{"compound": "calcium lead titanium oxide Ca3PbTi4O12", "space_group": "Pm", "method": "r²SCAN+rVV10", "mass density [g/cm^3]": 5.18, "E_hull (compound itself excluded from the hull) [meV atom⁻¹]": 17, "cohesive energy [eV/atom]": 6.45}
{"compound": "Hf-Cr-Fe compound Hf9Cr4Fe", "space_group": "P63/mmc", "method": "r2SCAN", "maximum local magnetic moment [μB]": 2.92, "μ_0M_s [T]": 0.21, "absolute value of the spin polarization at E_F [%]": 38, "energy by which FM order is favored over the best competing order [meV per magnetic atom]": -288}
{"compound": "Cd-In compound Cd6In", "space_group": "P4/mmm", "system": "(111) slab", "method": "r2SCAN", "surface energy per unit area [J m-2]": 0.4}
{"compound": "Ba3O", "space_group": "Cmme", "method": "r2SCAN", "remark": "the magnetic order is undecided", "maximum local magnetic moment [μB]": 0.13, "μ_0M_s [T]": 0.02}
{"compound": "Zn2SiTe4(001) surface", "space_group": "I-4", "method": "r2SCAN", "surface energy per unit area [J m-2]": 0.4}
{"compound": "NiGeTeO6", "space_group": "P42nm", "method": "r²SCAN+U", "maximum local magnetic moment [μB]": 1.70, "μ_0M_s [T]": 0.00, "energy by which FM order is favored over the best competing order [meV per magnetic atom]": -7}
{"compound": "CaFeTeO6", "space_group": "C2", "method": "Boltzmann equation in r²SCAN", "relative coherence contribution to the lattice thermal conductivity at room temperature (BTE, r2SCAN) [%]": 2.96, "mean relative phonon linewidth at room temperature (BTE, r2SCAN) [%]": 1.50}
{"compound": "strontium titanium oxide SrTi2O5", "space_group": "Pnma", "method": "r²SCANh", "total magnetic moment per atom [μB per atom]": 0.0}
{"compound": "Rb2TiTeO6", "space_group": "R3", "method": "PBEsol, with HSE06's band energies", "percentage of hole resistivity due to acoustic phonon scattering (rounded to the nearest 5%) [%]": 5, "momentum relaxation time τ_m for holes [fs]": 1, "c-axis hole mobility (tetragonal, trigonal or hexagonal crystal) [cm² V⁻¹ s⁻¹]": 0.0, "hole mobility along the highest-mobility axis (full matrix elements) [cm² V⁻¹ s⁻¹]": 0.0, "p-type Seebeck coefficient magnitude predicted by that model for 10¹⁸ carriers/cm³ [μV/K]": 790, "valence-band DOS mass m*_DOS based on HSE06 band energies [m0]": 18.87}
{"compound": "Zn2GaPN4", "space_group": "I-4", "method": "r2SCAN", "total magnetic moment per atom [μB per atom]": 0.0}
{"compound": "Cd3Se2S", "space_group": "Cc", "method": "DD-r²SCANH with spin-orbit coupling", "energy by which the lowest direct gap exceeds the band gap with the DD-r2SCANH functional [eV]": 0.00}
{"compound": "LiV4O5F7", "space_group": "P1", "method": "r²SCAN+U", "MFP above which phonons contribute half of κ_L at room temperature from the Boltzmann transport equation with r²SCAN+U [nm]": 20.0, "4-phonon to total scattering rate ratio τ_4ph⁻¹/τ_tot⁻¹ for heat-carrying modes (phonon BTE, r2SCAN+U, 300 K) [%]": 6.0, "fraction of bulk lattice thermal conductivity retained at a grain size of 50 nm (300 K, r2SCAN+U) [%]": 70.4}
{"compound": "Ba-Hg-Sn compound BaHgSn2", "space_group": "Cmcm", "method": "r²SCAN+rVV10", "formation energy [eV/atom]": -0.5}
{"compound": "Co2Si-type Sr2Ge", "method": "G0W0@r²SCAN (with r²SCAN's spin-orbit coupling added)", "theoretical lowest direct G₀W₀ quasiparticle gap including SOC [eV]": 0.95, "theoretical ΔE_g (direct minus fundamental, SOC-corrected G0W0) [eV]": 0.00}
{"compound": "inverse spinel NiFe2O4", "space_group": "Imma", "method": "Boltzmann equation in r²SCAN+U", "remark": "without scattering by spins", "lattice thermal conductivity anisotropy κ_max/κ_min at room temperature (r2SCAN+U, BTE)": 1.08, "κ_lat along the lowest-conductivity axis (T = 300 K, BTE, r²SCAN+U) [W m⁻¹ K⁻¹]": 27.79, "average κ_lat (r2SCAN+U, 300 K) [W m⁻¹ K⁻¹]": 29.1, "experiment": "NiFe2O4 (Fd-3m): thermal conductivity 12.3 W/(m K) (polycrystal, 93.3% dense, 300 K, laser flash diffusivity)"}
{"compound": "Hf2AlN MAX phase", "space_group": "P63/mmc", "method": "HSE06", "Λ at κ_cum/κ_L = 0.5 (HSE06 phonon BTE, 300 K) [nm]": 83.8, "four-phonon scattering fraction for heat-carrying phonons at room temperature (BTE, HSE06) [%]": 7.3}
{"compound": "Ba4Au3Ga", "space_group": "Pmm2", "method": "r2SCAN", "modulus of elasticity in shear [GPa]": 11, "modulus of elasticity [GPa]": 30}
{"compound": "C49 HfSi2", "space_group": "Cmcm", "method": "r²SCAN+rVV10", "cell volume per atom [Å^3/atom]": 16, "experiment": "volume 16.23 Å³/atom (diffraction)"}
{"compound": "LiCo8O16", "space_group": "P-1", "method": "r²SCAN+U+rVV10", "mass density [g/cm^3]": 4.92, "E_hull (compound itself excluded from the hull) [meV atom⁻¹]": 163}
{"compound": "GeMoO4", "space_group": "I41md", "system": "temperature: 300, mass of: Ge, mass: 28.0", "method": "Boltzmann equation in r²SCAN, with Ge's mass set to 28", "remark": "without scattering by electrons or spins", "Tr(κ_ph)/3 at room temperature from the phonon Boltzmann equation at the r2SCAN level, with one atomic species assigned a different mass [W m⁻¹ K⁻¹]": 21.24, "maximum directional κ_L at room temperature from the r2SCAN phonon Boltzmann transport equation with one element's mass modified [W m⁻¹ K⁻¹]": 24.88, "κ_lat along the lowest-conductivity axis (T = 300 K, BTE, r²SCAN, mass of one atomic species changed) [W m⁻¹ K⁻¹]": 19.42, "lattice thermal conductivity anisotropy κ_max/κ_min at room temperature with one element's mass changed (BTE, r2SCAN)": 1.28, "r2SCAN BTE isotope-pure κ_ph at room temperature, averaged over directions, with one element assigned a different mass [W m⁻¹ K⁻¹]": 22.10, "κ_L along a at room temperature (BTE, r2SCAN, one element's mass modified) [W m⁻¹ K⁻¹]": 19.42}
{"compound": "Ti3AlC2 MAX phase", "method": "rev-vdW-DF2", "total magnetic moment per atom [μB per atom]": 0.0}
{"compound": "MgFeGe2O6", "space_group": "C2/c", "method": "r²SCAN+U", "bulk modulus K [GPa]": 121}
{"compound": "TmGaO3", "space_group": "P63cm", "method": "r2SCAN", "mass density [g/cm^3]": 8.04, "E_hull (compound itself excluded from the hull) [meV atom⁻¹]": 15}
{"compound": "calcium zirconium oxide Ca3Zr2O7", "space_group": "Cmcm", "system": "(001) slab", "method": "r2SCAN", "VBM depth below vacuum [eV]": 6.4}
{"compound": "lanthanum platinum zinc silicide La2Pt4ZnSi3", "space_group": "P-4m2", "system": "(101) slab", "method": "r2SCAN", "surface energy per unit area [J m-2]": 1.3}
{"compound": "chalcopyrite AgGaSe2", "system": "temperature: 300", "method": "HSE06", "largest principal value of the lattice thermal conductivity tensor at room temperature (HSE06, phonon BTE) [W m⁻¹ K⁻¹]": 1.25, "Tr(κ_L)/3 of the isotope-pure crystal at room temperature from the phonon Boltzmann equation with HSE06 [W m⁻¹ K⁻¹]": 1.23, "four-phonon scattering fraction for heat-carrying phonons at room temperature (BTE, HSE06) [%]": 25.9, "Λ at κ_cum/κ_L = 0.5 (HSE06 phonon BTE, 300 K) [nm]": 34.2, "HSE06 lattice thermal conductivity in the a direction at room temperature from the phonon BTE [W m⁻¹ K⁻¹]": 1.25, "κ_ph,b (300 K, HSE06 BTE) [W m⁻¹ K⁻¹]": 1.25, "experiment": "thermal conductivity 1.1 W/(m K) (single crystal, in the basal plane)"}
{"compound": "strontium platinum oxide SrPt3O6", "space_group": "Cmmm", "method": "HSE06 with spin-orbit coupling", "E_inv (HSE06, negative for inverted bands) [eV]": 1.45, "HSE06 band gap including spin–orbit coupling [eV]": 0.89}
{"compound": "rubidium vanadium oxide Rb2V3O8", "space_group": "P4bm", "method": "r²SCAN+U", "cell volume per atom [Å^3/atom]": 17}
{"compound": "ordered Cd0.5Zn0.5S", "space_group": "P-4m2", "method": "r2SCAN", "mass density [g/cm^3]": 4.51, "E_hull (compound itself excluded from the hull) [meV atom⁻¹]": 19, "cohesive energy [eV/atom]": 2.98}
{"compound": "Ag8In", "space_group": "I4/mmm", "system": "(301) surface", "method": "r2SCAN", "vacuum work function [eV]": 4.5}
{"compound": "strontium manganese oxide Sr2MnO4", "space_group": "I4/mmm", "system": "gap: own, wavelength: 248, period: 100, width: 30, height: 150", "method": "Meep, on r²SCAN with the gap of VASP's r²SCAN", "extinction ratio of the wire grid at 248 nm [dB]": 14.4, "wire-grid polarizer transmittance at 248 nm [%]": 55}
{"compound": "CdSnGeSbP(10-1) surface", "space_group": "P1", "method": "r2SCAN", "surface energy per unit area [J m-2]": 0.4}